{"compound": "CdZnAsH", "space_group": "R-3m", "method": "r2SCAN", "computed band gap [eV]": 0.33}
{"compound": "trigonal MoTiNbS₆", "space_group": "No. 156", "method": "GFN1-xTB (tight binding)", "remark": "doubtful: it relaxed to a cell whose proportions differ from the given one's by over 8%", "density of states within about 0.2 eV of the Fermi level [states/eV per atom]": 0.701}
{"compound": "In2Al5P3As4", "space_group": "R3m", "method": "M06-2X", "computed band gap [eV]": 3.70}
{"compound": "Cd2Hg3Te5", "space_group": "I-4m2", "method": "LDA", "volume [Å³ per atom]": 33.4}
{"compound": "cubic InCuIrZr", "space_group": "No. 216", "method": "optPBE-vdW", "density of states within about 0.2 eV of the Fermi level [states/eV per atom]": 0.724, "mean Fermi velocity [10⁵ m/s]": 3.641, "shear modulus (Hill average) [GPa]": 36.33, "Young's modulus (Hill average) [GPa]": 100.8, "elastic constant C11 [GPa]": 169.5, "elastic constant C12 [GPa]": 137.7}
{"compound": "cubic SnSiO₄", "space_group": "No. 216", "method": "SevenNet-l3i5 (machine-learned potential)", "bulk modulus [GPa]": 98}
{"compound": "orthorhombic BaSiOSe₂", "space_group": "No. 19", "method": "SevenNet-0 (machine-learned potential)", "remark": "without LO-TO splitting", "highest zone-center phonon [cm⁻¹]": 850}
{"compound": "3R-AlAgO₂", "method": "r2SCAN+D3(BJ)", "computed smallest direct gap [eV]": 3.343}
{"compound": "MnFe4PdPt2", "space_group": "Pmmm", "method": "PBEsol+DMFT", "largest lasting moment of a d shell in the paramagnet [μB]": 3.574, "largest instantaneous moment of a d shell [μB]": 3.736}
{"compound": "LiAlSe2", "space_group": "Aem2", "method": "WC", "remark": "doubtful", "hole mass (harmonic mean over directions) [m_e]": 1.048}
{"compound": "monoclinic SnCoNi₄", "space_group": "No. 12", "method": "r2SCAN", "remark": "doubtful: it includes the strain energy of another functional's geometry", "formation energy [eV per atom]": -0.01}
{"compound": "ilmenite-type MgGeO₃", "system": "-1% [1-100] uniaxial strain", "method": "r2SCAN", "volume [Å³ per atom]": 9.6, "observed": "unstrained MgGeO3 (R-3): volume 9.67 Å³/atom (diffraction)"}
{"compound": "monoclinic AlZn₂AgLa₄", "space_group": "No. 5", "method": "HSE06", "computed band gap [eV]": 0.00}
{"compound": "VFeRhPt", "space_group": "Pmmm", "system": "at 12 GPa", "method": "LAK", "remark": "doubtful", "density of states within about 0.2 eV of the Fermi level [states/eV per atom]": 0.455, "mean Fermi velocity [10⁵ m/s]": 4.150, "spin polarisation near the Fermi level [%]": -71.92, "largest spin moment on one atom [μB]": 3.236}
{"compound": "cubic TiS₂", "system": "+2% equibiaxial strain in (110)", "method": "r2SCAN", "energy relative to the unstrained cell [meV/atom]": 4.957, "mean in-plane stress, positive in tension [GPa]": 2.235}
{"compound": "monoclinic AlYPAs", "space_group": "No. 8", "system": "keeping the SbAlPAs lattice", "method": "PBEsol", "computed band gap [eV]": 0.21}
{"compound": "monoclinic AlInO₂", "space_group": "No. 8", "method": "MACE-MPA-0 (machine-learned potential)", "shear modulus (Hill average) [GPa]": 13.09, "Young's modulus (Hill average) [GPa]": 32.41, "Poisson's ratio (Hill average)": 0.238, "longitudinal speed of sound in a polycrystal [km/s]": 3.091, "transverse speed of sound in a polycrystal [km/s]": 1.812, "elastic Debye temperature [K]": 227.8}
{"compound": "Cu2ZnVS4", "space_group": "I-42m", "method": "PET-OMat-S (machine-learned potential)", "remark": "without LO-TO splitting", "highest zone-center phonon [cm⁻¹]": 399}
{"compound": "triclinic C₆H₁₂As₂O₈", "space_group": "No. 2", "method": "rVV10", "formation energy [eV per atom]": -0.63}
{"compound": "Hf6SnBi2", "space_group": "P-62m", "system": "+3% uniaxial strain along [0001], other dimensions held", "method": "r2SCAN+D3(BJ)", "density of states within about 0.2 eV of the Fermi level [states/eV per atom]": 0.358}
{"compound": "orthorhombic ScGe₂", "space_group": "No. 63", "system": "-0.8% equibiaxial strain in (001)", "method": "HISS", "density of states within about 0.2 eV of the Fermi level [states/eV per atom]": 0.289, "energy relative to the unstrained cell [meV/atom]": 1.253, "mean in-plane stress, positive in tension [GPa]": -1.368}
{"compound": "rhombohedral C₄Cl₃CoO₄Ge", "space_group": "No. 146", "system": "pressure: 0.5 GPa", "method": "rVV10", "electron effective mass [electron masses]": 2.15}
{"compound": "tetragonal CuMo₂Ti", "space_group": "No. 99", "method": "MS-B86bl", "density of states within about 0.2 eV of the Fermi level [states/eV per atom]": 0.901, "mean Fermi velocity [10⁵ m/s]": 2.535}
{"compound": "monoclinic Nb₄Li₄SO₇", "space_group": "No. 8", "system": "(001)-plane biaxial strain: +2.25%, cell clamped out of plane", "method": "r2SCAN", "computed band gap [eV]": 1.50}